Simulation summary

Within DFT (LDA), a sheet of SnSb2Te4 (space group R-3m) (2 layers) is found to have an ionization energy of 4.87 eV.
Within DFT (LDA), cubic Na3SbS4(001) surface (10.7 Å film) is found to have an ionization energy of 6.14 eV.
The (0001) surface of β-Si3N4 (space group P63/m) (5.9 Å film) was studied in DFT-PBEsol, where its ionization energy equals 6.10 eV.
Within DFT-PBEsol, a neutral O-site vacancy (site 2 of 4) in ordered Hf0.5Zr0.5O2 (space group P21/m, No. 11) (24-atom cell) is found to have a calculated largest eigenvalue gap in the neighborhood of the Fermi level of 2.606 eV and a calculated highest occupied to lowest unoccupied eigenvalue gap of 0.930 eV.
Zn3NiTiSiO8 (space group R3m, No. 160) was studied in CHGNet 0.3.0 (machine-learned potential), where its V/N equals 10.5 A^3/atom.
A free-standing 2D crystal of Zn2NCl (space group P3m1, No. 156) (2 layers) was studied in DFT (LDA) (remark: doubtful), where its electron work function equals 4.04 eV.
Within PBE+D3(BJ), a sheet of NbMoS4 (space group Cm) (2 layers) is found to have an average nearest-neighbour interatomic distance of 2.424 angstrom, a thickness t measured between outermost atomic centres of 9.082 angstrom and an average interlayer distance d of 5.904 angstrom.
Within DFT-PBE, L21 MnCo2Ge is found to have a length of lattice vector a of 5.732 angstrom. In the lab, MnCo2Ge (Fm-3m) shows a = 5.743 Å (L21, 298 K).
A free-standing 2D crystal of Ga6TeSe5 (space group Cm, No. 8) (1 layer) was studied in r2SCAN+D3(BJ) (remark: doubtful), where its ionization energy equals 5.79 eV.
A neutral Al-site vacancy in ordered Ga0.75Al0.25N (space group P3m1, No. 156) (32-atom cell) was studied in DFT-PBE (remark: doubtful: the moment doesn't fit the electron count, so bands are partly filled on this k-mesh), where its total spin moment per cell equals 1.932 Bohr magnetons and its largest single-site spin moment (m_max) equals 0.420 Bohr magnetons.
rock-salt HfN (space group Fm-3m, No. 225) was studied in DFT-PBEsol, where its V/N equals 11.4 A^3/atom. In the lab, it shows a volume of 11.53 Å³/atom (diffraction).
Cl incorporated on the O sublattice (next to 4 Be) in Be3ZnO4 (space group Amm2, No. 38) (1 in 16) was studied in DFT-PBEsol (remark: doubtful: it includes the strain energy of another functional's geometry), where its ΔE_sub equals 5.23 eV.